| compound | space group | system | theory | remark | highest zone-center phonon frequency [cm-1] | experiment |
|---|---|---|---|---|---|---|
| RbCu₃SSe | #156 | - | hybrid DFT (HSE06) | without LO-TO splitting | 398 | - |
| Ni₂CuMg₃ | #164 | - | DFT (r2SCAN) | without LO-TO splitting | 305 | - |
| CsCl-type NiMn | - | +4.5% uniaxial strain along [001], other dimensions held | DFT-PBEsol | without LO-TO splitting | 242 | - |
| RuPt₃ | #47 | - | DFT (r2SCAN) | without LO-TO splitting | 199 | - |
| LaYSc2Au4Al4 | C2/m | - | PET-OMAD-S (machine-learned potential) | without LO-TO splitting | 327 | - |
| silicon diselenide | #205 | - | DFT-PBEsol | without LO-TO splitting | 322 | SiSe2 (bulk chain structure of edge-sharing tetrahedra, Ibam): highest zone-centre phonon 515 cm⁻¹ (Raman) |
| Zr8In | I4/mmm | on the lattice of Ti8In | DFT (r2SCAN) | without LO-TO splitting | 253 | - |
| MgV2O6 | C2/m | +1.6% biaxial strain in the (001) plane | DFT (r2SCAN) | doubtful: this method may have relaxed the cell to another structure than the given one; without LO-TO splitting | 1013 | unstrained MgV2O6 (C2/m): highest zone-centre phonon 925 cm⁻¹ (powder, Raman) |
| NaLiCd₃O₄ | #8 | - | MACE-MPA-0 (machine-learned potential) | without LO-TO splitting | 498 | - |
| B8 barium oxide | - | +2.4% uniaxial strain along [1-100], other dimensions held | WC | without LO-TO splitting | 418 | unstrained BaO (Fm-3m): highest zone-centre phonon 146 cm⁻¹ (infrared TO mode) |
| MgCdSTe | #156 | +1% uniaxial strain along [0001], other dimensions held | DFT-PBEsol | without LO-TO splitting | 336 | - |
| BaSrHf2O6 | R3 | +1.5% shear strain between [0001] and [11-20] | DFT (r2SCAN) | without LO-TO splitting | 674 | - |
| ScNbSn | #129 | - | DFT-PBEsol | without LO-TO splitting | 235 | - |
| SrAgIn2 | R3m | - | DFT-PBEsol | without LO-TO splitting | 159 | - |
| calcium peroxide | #63 | - | DFT (r2SCAN) | without LO-TO splitting | 886 | - |
| TiHfAu | #164 | - | DFT-PBEsol | without LO-TO splitting | 257 | - |